DFT results

r2SCAN+U run on MnSeO4 (space group Pnma, no. 62) finished: average Mn vibrational frequency ωav = 173 cm-1, average Se vibrational frequency ωav = 338 cm-1, average O vibrational frequency ωav = 441 cm-1
r2SCAN run on AlZnON (space group Pmc21, no. 26) finished: electron Fröhlich parameter αe = 0.938, electron polaron binding energy Ep = 72 meV, electron-polaron mass m_pol = 0.33 m_e, dimensionless Fröhlich hole–phonon coupling constant = 1.83, hole polaron binding energy = 143 meV, hole-polaron mass m_pol = 1.5 m_e
HSE06 run on ordered Sb2Se2.25S0.75 (space group P-1, no. 2) finished: S_undoped(900 K) with DOS scattering = -774 μV K⁻¹
r2SCAN run on Bi2SmO4Br (space group P4/mmm, no. 123) finished: cell volume per atom = 17.9 Å3/atom; vs measured: volume = 17.56 Å³/atom (diffraction)
r2SCAN+U run on W2VCrO8 (space group Cmmm, no. 65) finished: first-neighbor distance r(W–O) = 1.91 Å, first-neighbor distance r(Cr–O) = 1.98 Å, first-neighbor distance r(V–O) = 1.98 Å
r2SCAN run on SnMg2O4 (space group P4122, no. 91) finished: max. EO coefficient rij = 0.04 pm/V, largest EO figure of merit n³r = 0.21 pm/V, maximum electro-optic figure of merit n³r/ε (ε along the field) = 0.03 pm/V
r2SCAN run on SrAlSiN3 (space group P21) finished: rms vibrational amplitude of Sr in the a direction at 298 K = 0.079 Å, rms displacement of Sr along the b axis at 298 K = 0.069 Å, rms vibrational amplitude of strontium in the c direction at 298 K = 0.078 Å, rms vibrational amplitude of Al in the a direction at 298 K = 0.058 Å, rms displacement of Al along the b axis at 298 K = 0.057 Å, rms vibrational amplitude of aluminum in the c direction at 298 K = 0.056 Å
r2SCAN+rVV10 and r2SCAN run on VTaAg6Se8 (space group P-4m2, no. 115) finished: highest longitudinal piezoelectric constant e = 0.10 C/m², piezoelectric coefficient d33 maximized over crystal orientation = 9.6 pC/N, maximum shear piezoelectric charge constant = 16.8 pC/N, magnitude of the hydrostatic piezoelectric coefficient dh = 0.0 pC/N, highest longitudinal piezoelectric coefficient g = 172 mV m/N, highest thickness coupling coefficient k_t² = 0.6 %